Computed values

BEEF-vdW gives BaAg2Al (space group Cmcm) a mean atomic volume of 26.9 Å³/atom. r²SCAN+D3(BJ) gives C6H18AlCl3N2 (space group Pnma) (+2% uniaxial strain along [100]) an electron effective mass of 1.15 m_0. r2SCAN predicts that Na2BaSrB2O6 (space group Cm) (-1% isotropic strain within the (100) plane) has a mean atomic volume of 12.7 Å³/atom. SevenNet-l3i5 (machine-learned potential) gives NbCoAl (space group P-62m) (remark: doubtful: it relaxed to a cell whose proportions differ from the given one's by over 8%) a lowest zone-center optical phonon frequency (negative if imaginary) of 86.65 cm-1. TPSS predicts that Ba2SiS4 (space group Ama2) has a theoretical energy gap of 3.31 eV. LAK predicts that ordered Cd0.6Mg0.4Te (space group R3m) ((0001) in-plane biaxial strain of +2.4%, no out-of-plane cell relaxation) has an electron effective mass of 0.14 m_0. HSE06 gives HfSSe (space group P6_3mc) (uniaxial [1-100] strain of +0.75%) a theoretical energy gap of 1.62 eV. PBEsol gives NiO (space group R-3m) (uniaxial [1-100] strain of +1.5%) a theoretical energy gap of 0.71 eV. Measurements on unstrained NiO (R-3m) find a band gap of 3.5 eV (4 K, optical reflectivity).